Simulation summary

- Sc3AsS3 (space group Pc): DFT-r2SCAN net magnetization 0.00 Bohr magnetons per atom
- La2NpO6 (space group #12): DFT-r2SCAN calculated direct gap Eg^dir 0.68 eV
- cotunnite-type BaF2: PBE0 net magnetization 0.00 Bohr magnetons per atom
- CoPt2O6 (space group #162): DFT-r2SCAN volume per atom 11.6 A^3/atom
- orthorhombic perovskite SrPbO3: DD-r2SCANH with spin-orbit coupling calculated bandgap energy 1.78 eV; vs lab value: band gap 1.76 eV (optical)
- Li2Cu2HfS4 (space group #111): DFT-PBE volume per atom 20.7 A^3/atom
- Cu3Hg2S2Cl3 (space group Imm2): r2SCAN+rVV10 net magnetization 0.00 Bohr magnetons per atom
- AlPO4 (space group #8): DFT-PBE D_calc 1.77 g cm⁻³, cohesive energy per atom 5.83 eV atom⁻¹; vs lab value: AlPO4 (berlinite (α-quartz type), P3121): density 2.618 g/cm³ (298 K, X-ray diffraction)
- TiVN2 (space group #194): DFT-r2SCAN D_calc 5.77 g cm⁻³, decomposition energy ΔEd (compound minus competing phases) 125 meV per atom, cohesive energy per atom 6.26 eV atom⁻¹, DOS at the Fermi level 0.65 per eV per atom
- YOBr (space group P4/nmm): rev-vdW-DF2 ΔEf -3.08 eV atom⁻¹
- RbNi3O6 (space group #12): r2SCAN+rVV10 (remark: the magnetic order is undecided) net magnetization 0.00 Bohr magnetons per atom
- NaLaO2 (space group P3m1): DFT-r2SCAN D_calc 4.55 g cm⁻³, cohesive energy per atom 5.49 eV atom⁻¹